Calculated properties

compound & symmetry & functional & volume per atom [Å³ per atom] & measured \\
\hline
InZn2Mg8 & Immm & DFT-r2SCAN & 21 & - \\
Zn4RhCa & F-43m & DFT-r2SCAN & 16 & - \\
CePbNa2Se4 & P2/m & r2SCAN+rVV10 & 27 & - \\
Ba4Ga2Al3 & C2/m & DFT-r2SCAN & 33 & - \\
Ca3Ir(CN)3 & P63/m & DFT-r2SCAN & 16 & - \\
C7H11NO4S & P-1 & r2SCAN+rVV10 & 9 & volume 9.32 Å³/atom (296 K, diffraction) \\
BaAg2Sn2 & P4/nmm & DFT-r2SCAN & 27 & BaAg2Sn2 (I4/mmm): volume 26.26 Å³/atom (diffraction) \\
TiAcRbO4 & P2_1/m & DFT-r2SCAN & 22 & - \\
Ce2Ir5B4 & Fmmm & DFT-r2SCAN & 14 & - \\
Zr4PTe4 & C2/m & r2SCAN+rVV10 & 25 & - \\
FeMnTlCl6 & P312 & r2SCAN+U+rVV10 & 27 & - \\
Ni2SiP & Pmmn & DFT-r2SCAN & 12 & - \\
Au3Mg & P6_3/mmc & DFT-r2SCAN & 17 & Au3Mg (Cmcm): volume 16.92 Å³/atom (diffraction) \\
FeGeMoO6 & P42nm & r2SCAN+U & 10 & - \\
C12H12CoN4O4 & C2/c & r2SCAN+rVV10 & 10 & - \\
VRh2Na3Se6 & C2/m & DFT-r2SCAN & 21 & - \\